Calculated properties

1. CsK2Na (space group P4/mmm): PBEsol volume per atom 69.1 Å^3/atom
2. K₃S₂O (space group #143): LDA volume per atom 24.1 Å^3/atom
3. Y₃ScB₈ (space group #191): PBEsol volume per atom 11.4 Å^3/atom
4. CdHgI₄ (space group #115): LDA volume per atom 35.4 Å^3/atom
5. HfSiTe₄ (space group #36): PBE+D3(BJ) volume per atom 27.3 Å^3/atom
6. MgZnBr₃Cl (space group #2): PET-OMat-S+D3(BJ) (machine-learned potential) volume per atom 25.0 Å^3/atom
7. SrAg₂As₂ (space group #129): PBEsol volume per atom 21.5 Å^3/atom
8. Zn₃SiGe₂N₆ (space group #12): PBEsol volume per atom 9.2 Å^3/atom
9. β-Ga₂O₃ (space group #12): PBEsol volume per atom 10.6 Å^3/atom [measured: volume = 10.44 Å³/atom (273 K, diffraction)]
10. SnSiO₄ (space group #65): PBE volume per atom 10.2 Å^3/atom
11. InP: GFN1-xTB (tight binding) volume per atom 26.7 Å^3/atom [measured: volume = 25.27 Å³/atom (diffraction)]
12. KHF₂ (space group #140): LDA volume per atom 12.1 Å^3/atom [measured: volume = 13.68 Å³/atom (diffraction)]